ZrSnSe$_{4}$ (space group P$\bar{3}$m1); r²SCAN+rVV10; cell volume per atom: 26 Å³/atom
Zr$_{3}$Tc$_{2}$Tl (space group P$\bar{3}$m1); r²SCAN; cell volume per atom: 19 Å³/atom
ordered MgSe$_{0.75}$S$_{0.25}$ (space group Pmm2); r²SCAN+rVV10; cell volume per atom: 25 Å³/atom
Sc$_{4}$ZrN$_{5}$ (space group C2/m); r²SCAN; cell volume per atom: 11 Å³/atom
Zr$_{3}$O$_{4}$Te$_{2}$ (space group I4/mmm); r²SCAN; cell volume per atom: 17 Å³/atom
CuIn$_{2}$AsTe$_{2}$ (space group Imm2); r²SCAN+rVV10; cell volume per atom: 29 Å³/atom
La$_{3}$Ga$_{5}$O$_{12}$ (space group Ia$\bar{3}$d); r²SCAN; cell volume per atom: 13 Å³/atom
Th$_{5}$GeSe$_{4}$ (space group I4/m); r²SCAN; cell volume per atom: 27 Å³/atom
LaBiSe (space group P4/nmm); r²SCAN; cell volume per atom: 30 Å³/atom
Lu2SI2 (space group R-3m); r²SCAN+rVV10; cell volume per atom: 28 Å³/atom
Ba16CrGe16Si15 (space group R3); r²SCAN; cell volume per atom: 27 Å³/atom
Dy$_{2}$(CN$_{2}$)NCl (space group Cmmm); r²SCAN+rVV10; cell volume per atom: 15 Å³/atom
Ba$_{2}$S$_{3}$ (space group I4$_{1}$md); r²SCAN+rVV10; cell volume per atom: 28 Å³/atom
hexagonal InGaO3 (space group P63/mmc); HSE; cell volume per atom: 11 Å³/atom; vs experiment: volume = 11.42 Å³/atom (diffraction)
BaRu4Sb12 (space group Im-3); r²SCAN; cell volume per atom: 24 Å³/atom
Au$_{2}$S (space group Pn$\bar{3}$m); B3LYP; cell volume per atom: 26 Å³/atom
La$_{16}$OsPd$_{15}$Sb$_{32}$ (space group I$\bar{4}$2m); r²SCAN+rVV10; cell volume per atom: 26 Å³/atom
Ba3Zn5In2O11 (space group F-43m); r²SCAN; cell volume per atom: 14 Å³/atom; vs experiment: volume = 14.19 Å³/atom (diffraction)
Sc$_{3}$PtGe$_{3}$ (space group C2/m); r²SCAN; cell volume per atom: 18 Å³/atom
Zr4Zn2O (space group C2/m); r²SCAN; cell volume per atom: 18 Å³/atom
Ba$_{6}$Mg$_{7}$ (space group R$\bar{3}$m); r²SCAN; cell volume per atom: 39 Å³/atom
CoTe (space group P63/mmc); r²SCAN+rVV10; cell volume per atom: 18 Å³/atom
Y$_{7}$HfPd$_{8}$Bi$_{8}$ (space group F$\bar{4}$3m); r²SCAN; cell volume per atom: 25 Å³/atom
Ta2AlC (space group P63/mmc); DFT-LDA; cell volume per atom: 14 Å³/atom
LuBi17In6O36 (space group P1); r²SCANh; cell volume per atom: 16 Å³/atom
NaCdGe (space group P2$_{1}$/c); r²SCAN; cell volume per atom: 23 Å³/atom
TiCrC$_{2}$ (space group P6$_{3}$/mmc); GGA-PBEsol; cell volume per atom: 9 Å³/atom
ScMoO$_{4}$ (space group P$\bar{1}$); r²SCAN; cell volume per atom: 11 Å³/atom
MnTh4O4Se5 (space group C2/m); r²SCAN; cell volume per atom: 22 Å³/atom
SrFe$_{2}$O$_{6}$ (space group P$\bar{3}$1m); r²SCAN+U; cell volume per atom: 12 Å³/atom
Ca$_{2}$Ti$_{3}$O$_{8}$ (space group C2/m); r²SCAN; cell volume per atom: 12 Å³/atom
KNaGeO$_{3}$ (space group Pna2$_{1}$); HSE; cell volume per atom: 15 Å³/atom